Computed values

[DFT (LDA)] tetragonal BaMgInSn₂ (No. 119): calculated electronic band gap = 0.0 eV
[HSE12] monoclinic TiS₂ (No. 12): calculated electronic band gap = 1.0 eV [experimental value: TiS2 (P-3m1): band gap = 0.3 eV (give or take 0.1, an indirect gap, at an unstated temperature, by angle-resolved photoemission, on a nearly stoichiometric sample)]
[hybrid DFT (HSE06)] trigonal BaMg₂P₂O₈ (No. 147): calculated electronic band gap = 6.7 eV
[r2SCAN+rVV10] hexagonal ZrNi₂Cu₃ (No. 191), on the lattice of ZrNi2Zn3: calculated electronic band gap = 0.0 eV
[hybrid DFT (HSE06)] trigonal Ti₃C₂N (No. 164), on the lattice of Zr3C2N: calculated electronic band gap = 0.0 eV
[hybrid DFT (HSE06)] rhombohedral Cs₂HfBr₆ (No. 166): calculated electronic band gap = 4.4 eV
[DFT (PBEsol)] Ti2N2O (I4/mmm), on the lattice of Zr2N2O: calculated electronic band gap = 0.7 eV
[LC-ωPBE] monoclinic Au₂HgGeS₂Te₂ (No. 5), on the lattice of Ag2HgGeS2Te2: calculated electronic band gap = 6.0 eV
[DFT (r2SCAN)] hexagonal Sb2Te (P-3m1), +0.8% uniaxial strain along [1-100]: calculated electronic band gap = 0.0 eV
[optB88-vdW] trigonal TaTiSiC₃ (No. 156): calculated electronic band gap = 0.0 eV
[HSEsol] tetragonal ordered MgS₀.₅Se₀.₅ (No. 122): calculated electronic band gap = 3.8 eV
[HSEsol] Hf4GeC2S (P-6m2): calculated electronic band gap = 0.0 eV